First-principles data

Task: estimate the PET-OMat-S (machine-learned potential) result for C2SiTi (space group P63mc).
Answer: elastic constant C44 42.09 GPa, Poisson's ratio (Hill average) 0.310, longitudinal speed of sound in a polycrystal 8.861 km/s, transverse speed of sound in a polycrystal 4.646 km/s and elastic Debye temperature 677.1 K

Q: What does PET-OMAD-S (machine-learned potential) give for MgS2Te2Zn3 (space group P3m1)?
A: The elastic constant C44 is 19.96 GPa, the Poisson's ratio (Hill average) is 0.317, the longitudinal speed of sound in a polycrystal is 4.303 km/s, the transverse speed of sound in a polycrystal is 2.228 km/s and the elastic Debye temperature is 256.1 K.

Task: estimate the PET-OMat-S+D3(BJ) (machine-learned potential) result for C2Na2Pd (space group P-3m1).
Answer: elastic constant C44 9.44 GPa, Poisson's ratio (Hill average) 0.308, longitudinal speed of sound in a polycrystal 4.755 km/s, transverse speed of sound in a polycrystal 2.504 km/s and elastic Debye temperature 320.7 K

Task: estimate the MACE-MPA-0 (machine-learned potential) result for Ga3InO6 (space group R3).
Answer: elastic constant C44 65.59 GPa, Poisson's ratio (Hill average) 0.315, longitudinal speed of sound in a polycrystal 6.542 km/s, transverse speed of sound in a polycrystal 3.398 km/s and elastic Debye temperature 513.3 K

Task: estimate the PET-OMAD-S (machine-learned potential) result for wurtzite zinc monosulfide.
Answer: elastic constant C44 29.50 GPa
Measurements on ZnS (P63mc) find a C44 of 28.6 GPa.

Task: estimate the PET-MAD-S 1.6 (machine-learned potential) result for Pt6InSb (space group P4/mmm).
Answer: elastic constant C44 64.75 GPa, Poisson's ratio (Hill average) 0.355, longitudinal speed of sound in a polycrystal 3.719 km/s, transverse speed of sound in a polycrystal 1.761 km/s and elastic Debye temperature 232.1 K

Task: estimate the MACE-MPA-0 (machine-learned potential) result for Co6FePt7 (space group P4/mmm).
Answer: elastic constant C44 133.4 GPa, Poisson's ratio (Hill average) 0.298, longitudinal speed of sound in a polycrystal 4.940 km/s, transverse speed of sound in a polycrystal 2.648 km/s and elastic Debye temperature 368.7 K

Task: estimate the r2SCAN result for L12 Pt3Ti.
Answer: elastic constant C44 146.9 GPa, Poisson's ratio (Hill average) 0.300, longitudinal speed of sound in a polycrystal 4.891 km/s, transverse speed of sound in a polycrystal 2.612 km/s and elastic Debye temperature 351.7 K

Q: What does LDA give for PbO-type ferrous telluride (remark: doubtful: the cells may be in different spin or electronic states, so their differences needn't come from the stated change)?
A: The elastic constant C44 is 34.48 GPa.

Task: estimate the AM05 result for rock-salt HfN (space group Fm-3m).
Answer: elastic constant C44 122.8 GPa, Poisson's ratio (Hill average) 0.258, longitudinal speed of sound in a polycrystal 6.054 km/s, transverse speed of sound in a polycrystal 3.456 km/s and elastic Debye temperature 510.0 K
In experiments on it, the C44 is 150 GPa (rock salt), the Poisson's ratio is 0.28 (sound velocity) and the Debye temperature is 421 K (B1, calorimetric, computed per mole of metal atoms, not per mole of all atoms, low-temperature specific heat).

Q: What does PET-MAD-S 1.6 (machine-learned potential) give for VW3CN3 (space group P3m1)?
A: The elastic constant C44 is 133.2 GPa.

Task: estimate the r2SCAN result for InLi2Pt (space group F-43m).
Answer: elastic constant C44 47.31 GPa and Poisson's ratio (Hill average) 0.361

Task: estimate the PET-OMat-S (machine-learned potential) result for Br6ZnZr (space group R-3).
Answer: elastic constant C44 12.29 GPa

Task: estimate the SevenNet-0 (machine-learned potential) result for Sn2NbTiO6 (space group I4mm) (remark: doubtful: it relaxed to a cell whose proportions differ from the given one's by over 8%).
Answer: elastic constant C44 29.84 GPa, Poisson's ratio (Hill average) 0.262, longitudinal speed of sound in a polycrystal 3.952 km/s, transverse speed of sound in a polycrystal 2.244 km/s and elastic Debye temperature 305.6 K

Q: What does LDA give for molybdenum?
A: The elastic constant C44 is 108.8 GPa, the Poisson's ratio (Hill average) is 0.309, the longitudinal speed of sound in a polycrystal is 6.651 km/s, the transverse speed of sound in a polycrystal is 3.498 km/s and the elastic Debye temperature is 471.3 K.
In the lab, it shows a C44 of 110 GPa (bcc), a Poisson's ratio of 0.3 (bcc, 298 K), a longitudinal speed of sound of 6.25 km/s (bcc), a transverse speed of sound of 3.35 km/s (polycrystal, 295 K) and a Debye temperature of 450 K (compiled low-temperature limit).

Q: What does r2SCAN give for B2 RuV?
A: The elastic constant C44 is 103.4 GPa, the Poisson's ratio (Hill average) is 0.355, the longitudinal speed of sound in a polycrystal is 6.429 km/s, the transverse speed of sound in a polycrystal is 3.049 km/s and the elastic Debye temperature is 430.5 K.